* cementite (Fe3C) (Pnma): optB86b-vdW G$_{iso}$ 75.3 GPa, isotropic Young's modulus 203 GPa, orientation-averaged Poisson's ratio 0.346, C11 376 GPa, C12 167 GPa, C13 131 GPa; vs measured: shear modulus 74 GPa (laser ultrasonics at room temperature), Young's modulus 189 GPa (laser ultrasonics at room temperature), Poisson's ratio 0.301 (laser ultrasonics at room temperature)
* Al2 Fe3 O12 Si3 (Ia$\bar{3}$d, #230): revPBE E$_{form}$ -2.06 eV per atom; vs measured: formation enthalpy -5261.3 kJ/mol (almandine, 298 K)
* dhcp La: revPBE G$_{iso}$ 14.8 GPa, isotropic Young's modulus 36.7 GPa, orientation-averaged Poisson's ratio 0.243, C11 44.9 GPa, C12 16.1 GPa, C13 10.9 GPa; vs measured: shear modulus 14.3 GPa (4-layer polytype, CRC handbook value), Young's modulus 36.6 GPa (α, dhcp), Poisson's ratio 0.28 (α, 298 K)
* half-Heusler HfNiSn (F-43m): DFT (r2SCAN) a-axis lattice constant 6.077 angstrom; vs measured: a = 6.08 Å (half-Heusler, synchrotron powder XRD)
* tetragonal zircon BiVO$_4$: SCAN bulk modulus B$_0$ 125 GPa; vs measured: BiVO4 (C2/c): bulk modulus 150 GPa
* Ni1 O1 (Fm$\bar{3}$m, #225): HSEsol ν$_{TO}$(Γ) 404 cm^-1; vs measured: zone-centre TO phonon 400 cm⁻¹ (298 K, green Ni1 O1, infrared)
* In1 P2 Se6 Tl1 (P$\bar{1}$, #2): r2SCAN, corrected for spin-orbit coupling E$_{form}$ -0.37 eV per atom
* full-Heusler Co$_2$FeSi: DFT (PBEsol) volume 10.7 Å³/atom
* Sr2YTaO6 (P21/c): revPBE volume 14.7 Å³/atom; vs measured: volume 14.04 Å³/atom (293 K, diffraction)
* Be3Mn4Si3O12S (P-43n): vdW-DF-cx G$_{iso}$ 40.8 GPa, isotropic Young's modulus 110 GPa, orientation-averaged Poisson's ratio 0.341, C11 155 GPa, C12 94.2 GPa, C13 94.2 GPa
* low-temperature argyrodite Ag$_8$SnSe$_6$: DFT (PBEsol) a-axis lattice constant 7.972 angstrom, b lattice parameter 7.676 angstrom, cell parameter along the c axis 10.854 angstrom; vs measured: a = 11.07 Å (β', 298 K, on the paper's own axes)
* C14 Laves phase NbFe$_2$: optB86b-vdW site-resolved spin magnetic moment of Nb 0.11 μB, site-resolved spin magnetic moment of Fe 1.15 μB
* CdCr$_2$S$_4$ thiospinel: AM05 magnetic moment per atom 0.86 μB/atom; vs measured: saturation moment per atom 0.8286 μB (single crystal, 4.5 K, SQUID magnetometry at 1 T)
* I6 Pb5 S2 (C2/m, #12), based on the r²SCAN-rVV10 crystal structure: LC-ωPBE calculated E$_g$ (direct) 6.76 eV; vs measured: band gap 1.73 eV (diffuse reflectance)
* A15 Nb$_3$Ir: revPBE+D3 a-axis lattice constant 5.080 angstrom; vs measured: a = 5.131 Å (diffraction)
* C14 TaMn$_2$: rVV10 volume 13.4 Å³/atom; vs measured: volume 13.26 Å³/atom (diffraction)
* bismuthinite (Bi$_2$S$_3$): vdW-DF2 (remark: from a calculation that gave no moduli) C11 24.0 GPa, C12 14.6 GPa, C13 14.7 GPa, C33 46.2 GPa, C44 22.0 GPa, C66 -3.4 GPa
* villiaumite (NaF): r2SCAN+rVV10 bulk modulus B$_0$ 57 GPa; vs measured: bulk modulus 46.4 GPa (300 K, Birch equation fit, diamond anvil X-ray diffraction)
* rhombohedral perovskite PrAlO$_3$: BLYP G$_{iso}$ 111 GPa, isotropic Young's modulus 274 GPa, orientation-averaged Poisson's ratio 0.238, C11 332 GPa, C12 110 GPa, C13 79.0 GPa
* As1 I3 (R$\bar{3}$, #148): HSE06+D3 volume 35.7 Å³/atom; vs measured: volume 40.19 Å³/atom (diffraction)
* β-K3AlF6 (I4/m): SCAN a-axis lattice constant 13.190 angstrom, cell parameter along the c axis 8.524 angstrom
* alpha-Bi2O3 (P21/c): r2SCAN0 volume 16.7 Å³/atom; vs measured: volume 16.47 Å³/atom (diffraction)
* La4 Ni3 O10 (Cmce, #64): DFT (LDA) calculated E$_g$ 0.00 eV
* Ge3 O11 Pb5 (P3, #143): PBE+D3 a-axis lattice constant 10.344 angstrom, cell parameter along the c axis 10.785 angstrom; vs measured: a = 10.229, c = 10.663 Å (298 K, diffraction)